compound, symmetry, case, functional, remark, result, lab value
BaBiO3, Fm-3m, -, MACE-MPA-0 (machine-learned potential), -, E − E(C2/m) 20.88 meV per atom, -
L10 TiIr, -, -0.8% [001] uniaxial strain, HSE12s+SOC, -, computed band gap Eg 0.00 eV, "unstrained TiIr (phase not stated): band gap = 0 eV (a metal, no gap)"
BaCu2SnGe, I4mm, -1.2% isotropic strain within the (001) plane, DFT (PBEsol), -, density of states N(E) averaged over approximately EF ± 0.2 eV 0.392 states/eV per atom; strain energy 2.228 meV per atom; average in-plane stress (tensile positive) -1.421 GPa, -
InGaBi2, I-42d, +1.2% biaxial strain in the (001) plane, r2SCAN meta-GGA, -, strain perpendicular to the (001) plane -1.298 %, -
Cd4SSe2Te, Amm2, -, HSE06 hybrid DFT, -, average volume per atom 29.6 Å3/atom, -
Al6Se5S, P3m1, -, TASK, -, hole effective mass (harmonic mean over directions) 0.763 m0, -
BaAu2, P6/mmm, -, HSE12s, -, density of states N(E) averaged over approximately EF ± 0.2 eV 0.275 states/eV per atom; mean carrier speed at the Fermi energy 7.937 10⁵ m/s, -
WCoNi2Ge2, P4mm, -, PET-OMat-S (machine-learned potential), -, Voigt–Reuss–Hill shear modulus 41.76 GPa; Young's modulus (Voigt–Reuss–Hill average) 116.2 GPa; C11 206.2 GPa; C12 175.2 GPa; C13 144.5 GPa; C33 265.9 GPa, -
InAl4PSb4, I-4, under an applied pressure of 1 GPa, DFT (PBEsol), -, θD from the mean sound velocity 283.0 K, -
YNiSb, F-43m, -, WC, -, average volume per atom 20.6 Å3/atom, volume = 20.96 Å³/atom (diffraction)
C32H34N2O2S2, P-1, at 3 GPa, SCC-DFTB+LJ (tight binding), doubtful, average electron effective mass 5.98 m0, -
K4TiVF10, C2/m, -, MACE-MPA-0 (machine-learned potential), -, Voigt–Reuss–Hill shear modulus 17.12 GPa; Young's modulus (Voigt–Reuss–Hill average) 43.86 GPa; ν (Hill average) 0.281; polycrystalline longitudinal sound velocity 4.676 km/s; transverse acoustic velocity vT in polycrystalline form 2.582 km/s; θD from the mean sound velocity 326.9 K, -
Cs2NaGaBr6, Fm-3m, -, r2SCAN meta-GGA, -, K0 20 GPa, -
ZrS3, Cmcm, +1% [001] uniaxial strain, HSE06+D3, -, "computed direct gap Eg,dir 1.940 eV; hole effective mass (harmonic mean over directions) 0.962 m0; strain energy 0.893 meV per atom; applied uniaxial stress (σ > 0 for tension) 1.397 GPa", "unstrained ZrS3 (P21/m): hole mass = 0.49 m_e (along a, nano-ARPES); unstrained ZrS3 (ZrSe3 type, P21/m): smallest direct gap = 2.57 eV (single crystal, E perpendicular to b, optical absorption)"
Mg3BN3, P4/mmm, "biaxially strained by +2% in the (001) plane, cell otherwise fixed", r2SCAN meta-GGA, -, median ħω of optical transitions 7.635 eV; strain energy 7.506 meV per atom; average in-plane stress (tensile positive) 5.663 GPa, -
Ag2AuCu5, Amm2, under an applied pressure of 15 GPa, r2SCAN+D3(BJ), -, density of states N(E) averaged over approximately EF ± 0.2 eV 0.256 states/eV per atom, -
Hf6HgBi2, P-62m, -, r2SCAN+rVV10, -, average volume per atom 22.3 Å3/atom, -
UCd2P2O10, C2/m, -, DFT (PBEsol), -, formation energy per atom -2.25 eV per atom, -
Pb3CdSe4, Amm2, under an applied pressure of 3 GPa, DFT-LDA, -, computed band gap Eg 0.00 eV, -
Cu3SbS4, P-43m, "-3% biaxial strain in the (110) plane, other dimensions held", SevenNet-l3i5 (machine-learned potential), -, strain energy 7.528 meV per atom; average in-plane stress (tensile positive) -2.029 GPa, -
Ga4B2As5Sb, P3m1, -, DFT (PBEsol), -, formation energy per atom 0.03 eV per atom, -
La2NiVO6, R-3, -, r2SCAN meta-GGA, "doubtful: the run may have ended in a false, metastable or unconverged electronic or spin state", density of states N(E) averaged over approximately EF ± 0.2 eV 0.470 states/eV per atom; spin polarisation in the vicinity of the Fermi level -100 %, -
Ti2Sn, P63/mmc, -3% [11-20] uniaxial strain, HISS, -, average volume per atom 17.5 Å3/atom, unstrained Ti2Sn (P63/mmc): volume = 17.81 Å³/atom (diffraction)
hexagonal Mn3Sn, P63/mmc, -, DFT (PBEsol), -, C13 97.45 GPa; C33 349.8 GPa; C44 66.50 GPa; largest on-site spin moment 1.644 μB; ν (Hill average) 0.303; polycrystalline longitudinal sound velocity 5.579 km/s, "C13 = 18.1 GPa (hexagonal kagome, antiferromagnetic, single crystal, 300 K, resonant ultrasound spectroscopy), C33 = 165.3 GPa (hexagonal kagome, antiferromagnetic, single crystal, 300 K, resonant ultrasound spectroscopy), C44 = 52 GPa (hexagonal kagome, antiferromagnetic, single crystal, 300 K, resonant ultrasound spectroscopy), ordered moment = 3 μB (hexagonal, AB-stacked breathing kagome, for Mn, neutron diffraction)"